First-principles data

formula & symmetry & case & theory & cell volume per atom [Å3/atom] & measured \\
\hline
Sn$_3$N$_4$ (tin nitride) & I$\bar{4}$3d, cubic & - & PET-MAD-S 1.6 (machine-learned potential) & 15.0 & - \\
CuGaO$_2$ (copper gallium oxide) & Cmc2$_1$, orthorhombic & at 2.5 GPa & DFT (LDA) & 10.9 & CuGaO2 (R-3m) at ambient pressure: volume 11.32 Å³/atom (diffraction) \\
Cu2ZnGeTe4 & I-42m & +1% biaxial strain in the (100) plane & DFT-PBE & 28.4 & - \\
GeSb$_2$S$_4$ & I$\bar{4}$m2, tetragonal & - & MACE-MPA-0 (machine-learned potential) & 23.4 & - \\
SnSiO$_4$ & Cmmm, orthorhombic & at 4 GPa & MACE-MPA-0+D3(BJ) (machine-learned potential) & 9.9 & - \\
SnSi$_4$ (tin silicide) & R3m, rhombohedral & -0.75% biaxial strain in the (0001) plane & DFT (r2SCAN) & 22.6 & - \\
CaMgS$_2$ (calcium magnesium sulfide) & P4/mmm, tetragonal & - & DFT-PBEsol & 20.1 & - \\
intermetallic MnCoNi$_6$ & P4/mmm, tetragonal & +0.8% biaxial strain in the (001) plane & MEAM (force field) & 11.2 & - \\
Fe$_3$Rh$_3$AsP$_2$ & Pm, monoclinic & +1.5% uniaxial strain along [010] & MACE-MPA-0 (machine-learned potential) & 13.1 & - \\
intermetallic TiTa$_3$Mo$_4$ & Cmm2, orthorhombic & +0.5% biaxial strain in the (010) plane & PET-OMat-S (machine-learned potential) & 16.8 & - \\
In$_3$AlAs$_4$ (indium aluminum arsenide) & P3m1, trigonal & - & RPBE & 29.3 & - \\
InGaNSb & P3m1, trigonal & - & DFT-PBEsol & 21.4 & - \\
SnSi$_4$C$_5$ & Imm2, orthorhombic & - & DFT (r2SCAN) & 11.3 & - \\
ScCo2 & Fd-3m & - & SevenNet-l3i5 (machine-learned potential) & 13.6 & volume 13.63 Å³/atom (diffraction) \\
Hf2S & P63/mmc & - & DFT-PBEsol & 18.8 & - \\
MgZnSeTe & Pmm2 & - & DFT-PBEsol & 27.2 & - \\